formula; symmetry; theory; volume [Å³ per atom]; measured
In₂Te₅; Cmc2₁; PET-MAD-S 1.6+D3(BJ) (machine-learned potential); 35; In2Te5 (C2/c): volume = 35.19 Å³/atom (diffraction)